Calculated properties

formula & space group & method & result & experimental value \\
\hline
Sr2Nb5O9 & P4/mmm & r²SCAN & net magnetic moment μ 0.00 μB/atom & - \\
Y5O4 & #194 & r²SCAN & net magnetic moment μ 0.00 μB/atom & - \\
Al2Ba3P4 & #62 & the study of doping limits (r2SCAN, against HSE06's band edges) & p-type doping limit relative to the valence band maximum 0.17 eV; upper limit of the Fermi level under n-type doping, measured down from the CBM 0.07 eV & - \\
Cs2MgSiS4 & C2 & a hybrid's calculation of manganese's light (HSE06 ΔSCF on r2SCAN+U's structure, scaled to measurement) & luminescence energy of divalent manganese 1.7 eV & - \\
strontium indium sulfide & #70 & r²SCAN & ion-clamped dielectric constant (r²SCAN) 5.16 & - \\
Sc36NaAs32Te8 & #166 & r2SCAN+rVV10 & net magnetic moment μ 0.00 μB/atom & - \\
Ni11YSi & #12 & r²SCAN & modulus of elasticity in shear 81 GPa; tensile modulus 211 GPa & - \\
CdHgPd4Y & #65 & DFT-LDA & ρ 11.85 g/cm^3; energy above the lowest-energy combination of other phases 29 meV atom⁻¹; density of states at the Fermi level 0.18 per eV per atom & - \\
silver bismuth selenide & #227 & r²SCAN & formation energy per atom -0.32 eV atom⁻¹ & AgBiSe2 (P-3m1): formation enthalpy -94.1 kJ/mol (298 K, EMF) \\
zinc-blende aluminum arsenide & - & HSE06 with spin-orbit coupling where it matters, at 300 K & HSE06 hole DOS mass 0.92 m0 & - \\
YBaGe & #139 & r²SCAN & formation energy per atom -0.67 eV atom⁻¹ & - \\
IrHf3Si3 & #12 & r²SCAN & modulus of elasticity in shear 98 GPa; tensile modulus 250 GPa & - \\
Al2SrC2 & #62 & HSE & calculated minimum direct energy gap 1.95 eV; calculated E_g (with SOC) 1.95 eV & - \\
Zr3BiCa23RbO32 & #8 & r2SCAN0 & net magnetic moment μ 0.00 μB/atom & - \\
Zn4Cd3Cu2GeS10 & #25 & r2SCAN+rVV10 & bulk modulus B 74 GPa & - \\
V18Nb18ZrScC38 & #148 & r²SCAN & calculated electronic band gap 0.00 eV & - \\